DFT results

At the HSE level, Sb4SeTe5 (R-3m, #166) ((001) in-plane biaxial strain of -2.25%, no out-of-plane cell relaxation) shows a calculated electronic band gap of 0.00 eV.
According to GGA-PBEsol, PbTi2HfO6 (P4/mmm) (on the lattice of BaTi2HfO6) has a calculated electronic band gap of 0.00 eV.
According to DFT-LDA, MnFeCo3Ni3 (P-4m2, #115) (biaxially strained by +2% in the (001) plane) has a calculated electronic band gap of 0.00 eV.
At the DFT-LDA level, TiSiC2 (P3m1, #156) shows a calculated electronic band gap of 0.99 eV.
At the HSE03 level, ZrO2 (I4/m) shows a calculated electronic band gap of 5.24 eV. Measurements on ZrO2 (phase not stated) find a band gap of 5.8 eV (indirect).
According to GGA-PBE, wurtzite cadmium sulphide (P63mc, #186) (biaxially strained by +0.75% in the (0001) plane) has a calculated electronic band gap of 1.07 eV. In experiments on unstrained CdS (wurtzite, P63mc), the band gap is 2.5 eV (bulk).
At the HSE06@PBE level, In3AlO6 (R3) shows a calculated electronic band gap of 3.06 eV.
At the r²SCAN level, BaMgTe2O7 (Ama2, #40) (-1.5% uniaxial strain parallel to [100]) shows a calculated electronic band gap of 2.74 eV.
According to BLYP, alpha-tungsten(VI) oxide (P4/nmm, #129) has a calculated electronic band gap of 0.65 eV. Experimentally, WO3 (phase not stated) has a band gap of 2.8 eV (orthorhombic).
At the PBE0@PBE level, MgCdZn2S4 (P3m1, #156) (-3% [0001] uniaxial strain, lateral dimensions fixed) shows a calculated electronic band gap of 3.45 eV.
According to HSE, HfTi3O8 (Cm, #8) (biaxially strained by +1.2% in the (001) plane) has a calculated electronic band gap of 3.41 eV.
At the HSEsol level, alpha-germanium monotelluride (R3m, #160) shows a calculated electronic band gap of 0.62 eV. Measurements on it find an optical gap of 0.5 eV.
According to GGA-PBE, NaSrP (P-62m) has a calculated electronic band gap of 1.24 eV.
At the SCAN level, HfSnS4 (I212121, #24) shows a calculated electronic band gap of 0.81 eV.
According to RPBE, Sn3GeSi2 (Imm2, #44) has a calculated electronic band gap of 0.00 eV.
At the r2SCAN+rVV10 level, BiSbTe3 (P21/m, #11) shows a calculated electronic band gap of 0.26 eV.
According to GW (G₀W₀@PBE), NiAs-type MgTe (P63/mmc) (+1% biaxial strain in the (10-10) plane) has a calculated electronic band gap of 1.62 eV. In experiments on unstrained MgTe (zincblende, F-43m), the band gap is 3.4 eV (direct, low temperature).
At the r2SCAN0 level, GaAlPBi (Pmm2, #25) shows a calculated electronic band gap of 0.96 eV.
According to BLYP, TaMo2Cu2Al6 (Cm) has a calculated electronic band gap of 0.00 eV.
At the r²SCAN level, PbSiC2 (Pmm2) shows a calculated electronic band gap of 0.00 eV.
At the GGA-PBE level, sinoite (disilicon dinitride oxide) (biaxially strained by +0.5% in the (001) plane) shows a calculated electronic band gap of 4.86 eV.
At the PBE+D3(BJ) level, Li2GeTeO6 (R3, #146) (biaxially strained by +2% in the (0001) plane) shows a calculated electronic band gap of 1.57 eV. In the lab, unstrained Li2GeTeO6 (R3) shows a band gap of 4.65 eV (powder, diffuse reflectance).
According to GGA-PBE, TaNbN2 (P-6m2, #187) ((0001) in-plane biaxial strain of -3.6%, no out-of-plane cell relaxation) has a calculated electronic band gap of 0.00 eV.
At the GGA-PBEsol level, anti-K2NiF4-type Ba4Sb2O shows a calculated electronic band gap of 0.58 eV.